Calculated properties

Task: estimate the DFT (r2SCAN) result for Ba2Ca(BO3)2 (No. 166).
Answer: average volume per atom 13.8 Å³/atom
Experiment gives Ba2Ca(BO3)2 (C2/m) a volume of 13.76 Å³/atom (diffraction).

Q: What does r2SCAN+U give for the molybdenum oxide Mo2O5 (No. 82)?
A: The average volume per atom is 13.5 Å³/atom.

Q: What does r2SCAN+rVV10 give for orthorhombic LaTaO4?
A: The average volume per atom is 13.5 Å³/atom.
Experimentally, it has a volume of 13.61 Å³/atom (diffraction).

Q: What does r2SCAN+rVV10 give for Hg3Se2S (No. 9)?
A: The average volume per atom is 27.8 Å³/atom.

Q: What does HSE06+D3 give for (N2Se2S)(CF3SO3) (No. 14)?
A: The average volume per atom is 15.5 Å³/atom.
When it is measured, the volume is 15.96 Å³/atom (diffraction).

Q: What does DFT (r2SCAN) give for intermetallic CsTlPb (No. 74)?
A: The average volume per atom is 38.0 Å³/atom.

Q: What does DFT (r2SCAN) give for the titanium zinc oxide Ti4Zn2O (No. 12)?
A: The average volume per atom is 14.2 Å³/atom.

Q: What does DFT (r2SCAN) give for RbLa2Ti2TaO10 (P4mm)?
A: The average volume per atom is 14.2 Å³/atom.

Task: estimate the r2SCAN+rVV10 result for NaCdSbS3 (C2/c).
Answer: average volume per atom 22.8 Å³/atom

Q: What does DFT (r2SCAN) give for PuPtP (P63/mmc)?
A: The average volume per atom is 19.8 Å³/atom.

Q: What does r2SCAN+rVV10 give for the mercury rhenium oxide Hg2ReO5 (No. 2)?
A: The average volume per atom is 17.3 Å³/atom.

Q: What does r2SCAN+rVV10 give for the lead praseodymium selenide PbPr2Se4 (No. 122)?
A: The average volume per atom is 26.4 Å³/atom.

Q: What does r2SCAN+U give for orthorhombic NH4MnF3 perovskite?
A: The average volume per atom is 8.4 Å³/atom.

Task: estimate the DFT (r2SCAN) result for NaBS2 (No. 167).
Answer: average volume per atom 20.5 Å³/atom
Experiment gives it a volume of 20.65 Å³/atom (diffraction).

Task: estimate the DFT (r2SCAN) result for intermetallic La2RhAu (No. 11).
Answer: average volume per atom 26.1 Å³/atom

Q: What does hybrid DFT (HSE06) give for the barium copper uranium oxide Ba2CuUO6 (No. 87)?
A: The average volume per atom is 14.8 Å³/atom.